r2SCAN meta-GGA predicts that BeLiP (P4/nmm) has a net spin moment of 0.00 μ_B/atom.

r2SCAN meta-GGA predicts that B₂BiO₆Y (R3̄) has a mean discharge potential against lithium with a lower cut-off of 1.5 V of 2.36 V, a lithium storage capacity with a lower cutoff voltage of 1.5 V of 194 mAh/g, a relative volume change upon reaction with lithium down to 1.5 V of 28 % and a proportion of total capacity available from complete Bi reduction of 100 %.

r2SCAN meta-GGA predicts that Pt₂Sb₂SnTe (P2₁) (NSP calculation) has a volume per atom of 23.1 Å^3/atom.

DFT (PBEsol) gives the SbSnTi(111) surface (Fddd) a vacuum work function of 4.39 eV.

r2SCAN meta-GGA gives B₂MnMo₂ (P4/mbm) a largest local moment of 2.75 μ_B, a magnetisation μ0M of 0.00 T, a Fermi-level spin polarization magnitude of 0.00 % and an energy of the lowest non-ferromagnetic order relative to the ferromagnetic state of -20 meV per magnetic atom.

r2SCANh gives rhombohedral AlBiO₃ a ΔEf of -2.25 eV atom⁻¹.

PBEsol+DMFT at 600 K with a fixed double counting gives AlCo₄Mn₃ (I4/mmm) a spectral weight on magnetic ions normalised to the total at the poorer edge of the DMFT energy gap, assigned 0 if there is no gap or a broad band sets it of 0.00 %.

r2SCAN+U predicts that iron pyroborate (P1̄) has a calculated min. direct gap of 3.00 eV. Experiment gives it a band gap of 3.6 eV (absorption edge from diffuse reflectance).

r2SCAN meta-GGA predicts that the (201) surface of WSi (P213) has a vacuum work function of 4.58 eV.

PBEsol+DMFT at 600 K with a fixed double counting, paramagnetic predicts that Co₇Fe₉ (Pm3̄m) has a PM-state E_gap (DMFT) of 0.0 eV, a maximum DMFT instantaneous local moment √⟨m_z²⟩ of 2.64 μ_B and a largest persistent on-site moment along one axis in the paramagnetic DMFT solution of 2.34 μ_B.

the RPA on a reaction (on r2SCAN's orbitals, with some energies from r2SCAN) gives H₆K₂LiRu (P3̄m1) (remark: from its rivals) an average H₂ desorption energy for complete release (RPA) of 1.01 eV per molecule.

the RPA on formation and cohesion (on r2SCAN's orbitals) predicts that BSi₃V₅ (P6₃/mcm) has a ΔEf^RPA of -0.61 eV atom⁻¹.

r2SCAN+rVV10 predicts that Ga₂GeMgN₄ (Pmn2₁) has a B0 of 183 GPa.

r2SCAN meta-GGA gives γ-vanadium dihydride (Fm3̄m) (NSP calculation) a ρ_calc of 4.79 g/cm3, an atomisation energy per atom of 3.34 eV atom⁻¹ and a density of states at the Fermi energy of 0.442 per eV per atom. When VH2 (Fm-3m) is measured, the density is 4.51 g/cm³ and the cohesive energy is 3.42 eV per atom.

diffusion Monte Carlo on cohesion (with LDA's fixed nodes) predicts that CaMg₂Sb₂ (P3̄m1) has a DMC cohesive energy of 2.87 eV atom⁻¹.

linear response in r2SCAN predicts that Ir₇Sc₄Si₆ (Im3̄m) has an EPC constant λ calculated with r2SCAN of 0.29.